Computed values

At the HSE06 hybrid DFT level, EuBiW2O9 (space group Pnma, no. 62) shows a cell volume per atom of 14.1 Å³ per atom. Measurements on EuBiW2O9 (Pnma) find a volume of 13.99 Å³/atom (293 K, diffraction).
According to B3LYP, LuAg2 (space group I4/mmm, no. 139) has a cell volume per atom of 21.5 Å³ per atom.
At the HSE06+D3 level, CaCl2-type calcium bromide (space group Pnnm, no. 58) shows a cell volume per atom of 31.4 Å³ per atom. Experimentally, it has a volume of 32.74 Å³/atom (diffraction).
At the r2SCAN meta-GGA level, zirconium silicate (space group I41/amd, no. 141) shows a cell volume per atom of 10.9 Å³ per atom. As measured, it has a volume of 10.99 Å³/atom (diffraction).
At the r²SCANh level, rock salt zirconium carbide (space group Fm-3m, no. 225) shows a cell volume per atom of 13.0 Å³ per atom. In the lab, it shows a volume of 12.98 Å³/atom (298 K, diffraction).
According to r2SCAN meta-GGA, sodium trititanate (space group P21/m, no. 11) has a cell volume per atom of 12.1 Å³ per atom. Measurements on it find a volume of 12.16 Å³/atom (diffraction).
According to r²SCAN+D4, chalcopyrite CdGeP2 (space group I-42d) has a cell volume per atom of 22.2 Å³ per atom. In the lab, it shows a volume of 22.15 Å³/atom (diffraction).
According to LAK, hexagonal YAlO3 (space group P63/mmc) has a cell volume per atom of 12.0 Å³ per atom. As measured, YAlO3 (P63/mmc) has a volume of 12.34 Å³/atom (diffraction).
At the optB88-vdW level, cesium thiocyanate (space group Pnma, no. 62) shows a cell volume per atom of 25.7 Å³ per atom. Measurements on it find a volume of 26.31 Å³/atom (diffraction).
At the LAK level, LaCuOS (space group P4/nmm) shows a cell volume per atom of 17.6 Å³ per atom. Experiment gives it a volume of 17.00 Å³/atom (diffraction).
According to BLYP, Ta2NiS5 (space group Cmcm) (remark: it relaxed far from the starting structure) has a cell volume per atom of 42.3 Å³ per atom.
At the DFT (PBEsol) level, cubic perovskite thallium manganese chloride (space group Pm-3m, no. 221) shows a cell volume per atom of 23.7 Å³ per atom.
According to r²SCAN+U, orthorhombic ytterbium ferrite has a cell volume per atom of 11.0 Å³ per atom. In the lab, it shows a volume of 11.01 Å³/atom (diffraction).
At the DFT-LDA level, SrSn2Se4 (space group Fdd2, no. 43) (remark: it relaxed far from the starting structure) shows a cell volume per atom of 27.7 Å³ per atom. When SrSn2Se4 (Fdd2) is measured, the volume is 28.99 Å³/atom (293 K, diffraction).
At the DFT (PBE) level, yttrium disilicide (space group P6/mmm, no. 191) shows a cell volume per atom of 19.2 Å³ per atom. Experiment gives it a volume of 17.71 Å³/atom (diffraction).
At the revTPSS level, rubidium iron molybdate (space group P-3m1, no. 164) shows a cell volume per atom of 18.2 Å³ per atom.
At the PBE0 level, calcite calcium carbonate (space group R-3c, no. 167) shows a cell volume per atom of 12.4 Å³ per atom. In experiments on CaCO3 (R-3c), the volume is 12.27 Å³/atom (diffraction).
At the MS2 level, witherite (BaCO3) (space group Pnma) shows a cell volume per atom of 15.3 Å³ per atom. In experiments on it, the volume is 15.19 Å³/atom (diffraction).
According to DFT (PBE), L21 Co2MnSn has a cell volume per atom of 13.4 Å³ per atom. In experiments on Co2MnSn (Fm-3m), the volume is 13.57 Å³/atom (diffraction).
At the DFT (PBEsol) level, monoclinic bismuth manganite (space group C2/c, no. 15) shows a cell volume per atom of 11.9 Å³ per atom.
According to HSE06+D3, trigonal cesium bismuth bromide has a cell volume per atom of 37.3 Å³ per atom. In the lab, it shows a volume of 38.79 Å³/atom (diffraction).
At the r²SCANh level, FeB-type TiSi (space group Pnma) shows a cell volume per atom of 14.6 Å³ per atom.
At the PET-OMat (a learned potential that was trained on PBE), at its own relaxed structure and not DFT's level, tolbachite (copper(II) chloride) (space group C2/m, no. 12) shows a cell volume per atom of 25.5 Å³ per atom. As measured, it has a volume of 21.92 Å³/atom (diffraction).
At the SCAN level, rock salt potassium chloride (space group Fm-3m, no. 225) shows a cell volume per atom of 30.5 Å³ per atom. Experimentally, it has a volume of 31.08 Å³/atom (298 K, diffraction).